Simulation summary

HSE06 hybrid DFT predicts that corundum-type Ta2Mg4O9 has a theoretical least direct gap of 5.97 eV.

DFT (PBE) gives KLi2As in Pmmn (gap: HSE06, wavelength: 589, thickness: 500) a theoretical Kane energy of the transition across the least direct gap of 0.81 eV.

r2SCAN meta-GGA predicts that PbZrS3 in Pnma has a volume of 23.5 Å³ per atom. In the lab, it shows a volume of 23.63 Å³/atom (diffraction).

phonons alone in PBEsol, at 300 K predicts that hexagonal tantalum beryllium boride TaBeB in #187 has a mean free path of electrons at 300 K of 56.8 nm.

DFT (PBEsol) gives HfNi4P2 in P42/mnm (wavelength: 633, thickness: 10) a yellowness b* of 1, a chroma C* of 2, a share of sunlight that a flat surface absorbs of 44 %, a transmittance of daylight through a film 10 nm thick of 35 %, a width of the hyperbolic range of photon energy of 0.00 eV and a contrast of the reflectance between polarisations at 633 nm of 3 points.

r2SCAN meta-GGA predicts that cubic intermetallic ThHg3 in #225 has an energy above competing phases of 56 meV/atom and a states at Fermi level of 0.43 per eV per atom.

r²SCAN+rVV10 gives monoclinic Bi2YSe4Cl in #12 a net moment of 0.00 μB per atom.

r2SCAN meta-GGA gives RbBaIrH6 in P63mc an energy of formation of -0.61 eV per atom.

vdW-DF3-opt2 gives rhombohedral calcium gallium bromide CaGaBr3 in #148 a density of 3.52 g/cm³.

DFT (PBEsol) gives hexagonal rubidium molybdenum arsenide Rb2Mo3As3 in #187 a mean linear thermal expansion at 300 K in the full quasi-harmonic approximation by PBEsol of 21.1 10⁻⁶/K, a share of the other modes' expansion at 300 K that stiffening modes cancel, by PBEsol of 0.0 % and an adiabatic warming under pressure at 300 K by PBEsol of 10.8 K/GPa.

r2SCAN meta-GGA predicts that cubic intermetallic Li2AgPb in #225 has an energy of formation of -0.26 eV per atom.

DFT (PBEsol) gives tetragonal intermetallic LiDyPb2 in #123 an energy of formation of -0.44 eV per atom.

strained cells' levels (r²SCAN, without spin-orbit coupling) predicts that Mg2GeO4 in Imma (temperature: 300, bands: hse06, carriers: electrons, doping: 19) has an electrons' deformation potential of 5.3 eV.

r2SCAN meta-GGA gives L12 Ga3Lu a highest vibration at Γ, without the longitudinal shift of 188 cm⁻¹, a lowest optical vibration of 97 cm⁻¹ and a frequency of Lu in step with its own copies of 117 cm⁻¹.

r²SCAN+rVV10 gives rhombohedral bismuth protactinium oxide BiPaO4 in #166 a highest vibration at Γ, without the longitudinal shift of 591 cm⁻¹, a strongest Raman line between 120 and 400 cm⁻¹ of 370 cm⁻¹, a scattering efficiency of the strongest Raman line between 120 and 400 cm⁻¹ of 64.6 10⁻⁹ per cm and steradian, a scattering efficiency of all the Raman lines between 120 and 400 cm⁻¹, longitudinal ones aside of 64.6 10⁻⁹ per cm and steradian and a share of the strongest Raman line between 120 and 400 cm⁻¹ in the spectrum's area of 5 %.

HSE06 hybrid DFT gives orthorhombic silver telluride Ag2Te in #63 a theoretical least direct gap of 1.20 eV, a theoretical band gap with spin-orbit coupling of 1.19 eV, a density of 6.70 g/cm³ and an energy above competing phases of 26 meV/atom. In experiments on Ag2Te (P21/c), the band gap is 0.06 eV (bulk). In experiments on Ag2Te (hessite, P21/c), the density is 8.405 g/cm³ (X-ray density).

r2SCAN meta-GGA gives orthorhombic palladium platinum hydride Pd2PtH2 in #36 a volume of 10.6 Å³ per atom.

HSE06 hybrid DFT gives BiTeCl in P63mc a theoretical least direct gap of 1.84 eV. Experiment gives it a band gap of 0.77 eV (an absorption edge that doping may raise slightly, at 5 K, by infrared transmission, on thin flakes).

r²SCAN+U gives O1-NiO2 a density of 4.89 g/cm³.

r2SCAN meta-GGA gives tetragonal barium rhodium silicide BaRhSi in #129 a theoretical band gap of 0.00 eV.

r2SCAN meta-GGA gives trigonal MgB2C2 in #164 a net moment of 0.00 μB per atom.

PBE with spin-orbit coupling gives trigonal In3AsSe3 in #156 an inversion energy by PBE (negative if inverted) of -0.24 eV.

anisotropic Eliashberg theory in PBEsol predicts that tetragonal intermetallic AcPbBi2 in #123 has a superconducting temperature by anisotropic Eliashberg theory of 3.1 K.

PBEsol against the same mixture gives MgAuIn in F-43m (compare: mixture) an energy in PBEsol above the mixture of its competing phases of -8 meV per atom.